DFT results

Calculations on CoFe in Cmmm with r2SCAN+rVV10 (remark: doubtful: it includes the strain energy of another functional's geometry) yield a heat of formation of -0.06 eV/atom.
With MS2, we obtain for VNbO$_4$ in I$\bar{4}$m2 (spins ferromagnetic) a heat of formation of -2.58 eV/atom.
Calculations on AgSbO$_2$ in C2/m with PBE+D3(BJ) (remark: doubtful: it includes the strain energy of another functional's geometry) yield a heat of formation of -0.79 eV/atom.
Calculations on Pt4SiGe in P-6m2 with optB86b-vdW (remark: doubtful: it includes the strain energy of another functional's geometry) yield a heat of formation of -0.30 eV/atom.
With BLYP, we obtain for HfZrVS6 in P3m1 (remark: doubtful: it includes the strain energy of another functional's geometry) a heat of formation of -1.05 eV/atom.
With DFT-r2SCAN, we obtain for RuIrAgCu in P3m1 (remark: doubtful: it includes the strain energy of another functional's geometry) a heat of formation of 0.19 eV/atom.
With DFT-r2SCAN, we obtain for ordered Hf$_{0.25}$Zr$_{0.75}$O$_2$ in C2/m (remark: doubtful: it includes the strain energy of another functional's geometry) a heat of formation of -3.70 eV/atom.
Calculations on ordered MgSe$_{0.4}$Te$_{0.6}$ in R3m with PET-MAD-S 1.6 (machine-learned potential) yield a heat of formation of -1.22 eV/atom.
With DFT-PBEsol, we obtain for Ba$_2$Mn$_2$As$_2$O in P6$_3$/mmc (remark: not the ground state) a heat of formation of -1.01 eV/atom.
With vdW-DF-C09, we obtain for Au$_3$Cu$_3$Sn$_2$ in Pmm2 a heat of formation of 0.00 eV/atom.
Calculations on IrCo3 in R-3m with PET-OMat-S (machine-learned potential) yield a heat of formation of 0.07 eV/atom.
Calculations on PdPtGeSi in Pm with SevenNet-0 (machine-learned potential) yield a heat of formation of -0.56 eV/atom.
Calculations on ordered Zn$_{0.25}$Cd$_{0.75}$O in I4mm with rVV10 yield a heat of formation of -0.96 eV/atom.
With DFT-PBEsol, we obtain for Sr$_3$Fe$_2$O$_5$Br$_2$ in I4/mmm a heat of formation of -2.16 eV/atom.
Calculations on ordered PbS$_{0.25}$Te$_{0.75}$ in Pm with revTPSS (remark: doubtful: it includes the strain energy of another functional's geometry) yield a heat of formation of -0.39 eV/atom.
With DFT (LDA), we obtain for Sn$_2$Si$_6$C$_5$Ge$_3$ in P3m1 (remark: doubtful: it includes the strain energy of another functional's geometry) a heat of formation of 0.28 eV/atom.
Calculations on Zr$_3$SiO$_8$ in P4/mmm with DFT-r2SCAN yield a heat of formation of -3.06 eV/atom.
Calculations on ScGaO$_3$ in R32 with DFT-r2SCAN yield a heat of formation of -2.91 eV/atom.
With MACE-MPA-0+D3(BJ) (machine-learned potential), we obtain for Al$_4$PAs$_2$Sb in P3m1 a heat of formation of -0.34 eV/atom.
With DFT-PBE, we obtain for Al$_3$P$_2$As in C222$_1$ (remark: doubtful: it includes the strain energy of another functional's geometry) a heat of formation of -0.58 eV/atom.
With DFT-PBEsol, we obtain for B2 TiCu in Pm$\bar{3}$m a heat of formation of -0.05 eV/atom. In experiments on TiCu (P4/nmm), the formation enthalpy is -22.25 kJ/mol (calorimetry).
Calculations on Pb2SnTiS6 in Fm-3m with rVV10 yield a heat of formation of -0.54 eV/atom.
With DFT-PBEsol, we obtain for RuFe in Pm-3m (remark: doubtful: it includes the strain energy of another functional's geometry) a heat of formation of 0.23 eV/atom.
Calculations on C15 ZrMn2 in Fd-3m with MACE-MPA-0 (machine-learned potential) yield a heat of formation of -0.24 eV/atom. As measured, ZrMn2 (P63/mmc) has a formation enthalpy of -66.6 kJ/mol, or -0.2301 eV/atom (high-temperature drop calorimetry).